crystal	space group	case	functional	result	experimental value
AuCs	Pm-3m	-	hybrid DFT (HSE06)	computed band-gap energy 1.08 eV	optical gap 2.6 eV (optical absorption)
Ni12Ge2As2P2H	P1	nonmagnetic calculation	DFT (r2SCAN)	cell volume per atom 11.2 Å3/atom	-
KSi8As3	P21/m	-	DFT (r2SCAN)	formation energy from the elements -0.16 eV per atom	-
ordered LiIn0.5Ga0.5SiTeSe3	P1	-	derived from HSE06, and from the study of doping limits (r²SCAN+rVV10, against HSE06's band edges)	energy difference between the n-type and p-type doping limits 0.74 eV	-